First-principles data

We ran rVV10 on periclase (magnesia) and found that its calculated energy band gap is 4.45 eV. In the lab, it shows a band gap of 7.8 eV (magnesia).
We ran HSE06 on AlTi₄N₃ MAX phase and found that its B_0 is 223 GPa. As measured, it has a bulk modulus of 185 GPa (sound velocities).
We ran SCAN on rock-salt MgS (Fm-3m) (remark: without LO-TO splitting) and found that its ω_max(Γ) is 239 1/cm. Experimentally, MgS (Fm-3m) has a highest zone-centre phonon of 240 cm⁻¹ (infrared spectroscopy).
When Na2ZnGe2S6 (Cc) is calculated with r²SCAN+D3, the unit-cell parameter a is 7.188 Å, the unit-cell parameter b is 12.293 Å, the lattice parameter c is 11.403 Å and the β is 99.82 °.
We ran G0W0@r²SCAN, plus r²SCAN's shift by spin-orbit coupling on trigonal magnesium antimonide (on the r2SCAN+rVV10 structure) and found that its calculated energy band gap is 0.84 eV. Experimentally, it has a band gap of 0.82 eV (α, 298 K).
We ran vdW-DF-cx on rock-salt RbI (Fm-3m) and found that its TO phonon wavenumber at the Brillouin zone centre is 75.6 1/cm. Measurements on it find a zone-centre TO phonon of 75 cm⁻¹ (infrared reflectivity oscillator fit).
When cubic perovskite BTO is calculated with vdW-DF2, the volume per atom is 13.7 Å3/atom. As measured, it has a volume of 13.14 Å³/atom (298 K, diffraction).
We ran LAK on Na2O (Fm-3m) and found that its volume per atom is 13.7 Å3/atom. When it is measured, the volume is 14.25 Å³/atom (diffraction).
When gamma-titanium aluminide (P4/mmm, no. 123) is calculated with HSEsol (remark: in its own antiferromagnetic order), the net magnetization is 0.00 μ_B/atom.
We ran BLYP on dicobalt boride (I4/mcm, no. 140) and found that its net magnetization is 0.71 μ_B/atom. In experiments on it, the saturation moment per atom is 0.507 μB (printed per 3d atom).
When silver(I) iodide (F4̄3m, no. 216) is calculated with revPBE, the formation enthalpy is -0.29 eV per atom. Experimentally, it has a formation enthalpy of -14.91 kcal/mol (zinc blende (γ)).
We ran BLYP on orthorhombic lanthanum orthoferrite (Pnma, no. 62) (remark: in its own antiferromagnetic order) and found that its net magnetization is 0.00 μ_B/atom. As measured, LaFeO3 (Pnma) has a saturation moment per atom of 0.0088 μB (orthorhombic perovskite, single crystal, in a saturating field, weak ferromagnetic moment of canted antiferromagnet, bulk).